First-principles data

ordered Hf0.25Zr0.5Ti0.25O2 (P-42m), +0.5% biaxial strain in the (100) plane by DFT-HSE06 → theoretical band gap 5.11 eV
ordered GaTe0.5Se0.5 (R3m) by HSEsol → theoretical band gap 1.09 eV [experiment: GaTe0.5Se0.5 (alloy, monoclinic, C2/m): band gap = 1.8 eV (nanostructure, photoluminescence)]
Li2HfI6 (R-3) by RS-DDH → theoretical band gap 3.70 eV
Rb2TeBr3Cl3 (Cm) by DD-RSH-CAM+SOC → theoretical band gap 3.72 eV
BaCaBiF (P4/nmm) by DFT-HSE06 → theoretical band gap 1.53 eV
AgCuCl6 (P312) by mTASK → theoretical band gap 0.00 eV
Zr2PSe2 (C2/m) by rVV10 → theoretical band gap 0.00 eV
MgPdO3 (P6322) by DD-PBE0 → theoretical band gap 3.07 eV
Zn3HgSSe2Te (Pmm2) by DFT-PBEsol → theoretical band gap 0.41 eV
AgAlSe2 (P42/m) by RS-DDH → theoretical band gap 3.87 eV [experiment: AgAlSe2 (I-42d): band gap = 2.55 eV]
NaCdClBr2 (P21/m) by TASK → theoretical band gap 5.12 eV
ordered ZrS0.5Te0.25Se1.25 (P1) by HSE06+D3(BJ) → theoretical band gap 0.71 eV
MgIrGa (I4mm), +2% biaxial strain in the (001) plane by DFT-HSE06 → theoretical band gap 0.00 eV
NaSc2BiO6 (R3), at 8 GPa by revPBE0+SOC → theoretical band gap 4.44 eV
ordered TiP0.25Sb0.75 (Cmmm) by DFT-HSE06 → theoretical band gap 0.00 eV
ordered In0.6Al0.4P0.2Sb0.8 (R3m), +1% biaxial strain in the (0001) plane by PBE0 → theoretical band gap 0.92 eV
BaGeF6 (Fm-3m), on the lattice of BaSnF6 by revTPSS → theoretical band gap 6.14 eV
3R-WS2 (R3m), +2.4% shear strain between [11-20] and [1-100] by HSE06+D3 → theoretical band gap 1.70 eV [experiment: unstrained WS2 (3R, R3m): optical gap = 2.07 eV]
MgIn2Cl4 (C2/m) by DFT-HSE06 → theoretical band gap 3.16 eV
CaN2Cl2 (C2/m), +2.4% biaxial strain in the (001) plane, other dimensions held by DD-r²SCANH → theoretical band gap 10.00 eV
CaMg5Se6 (C2/m), at 4 GPa by DFT-HSE06 → theoretical band gap 3.15 eV
Ag5Sn (P-62m), +2% biaxial strain in the (0001) plane by TM → theoretical band gap 0.00 eV
Na2LiRhCl6 (R3), +1.6% uniaxial strain along [0001] by DD-r²SCANH → theoretical band gap 5.67 eV
cadmium(II) bromide (CdBr2) (P3m1) by rVV10 → theoretical band gap 2.35 eV [experiment: CdBr2 (R-3m): band gap = 4.5 eV]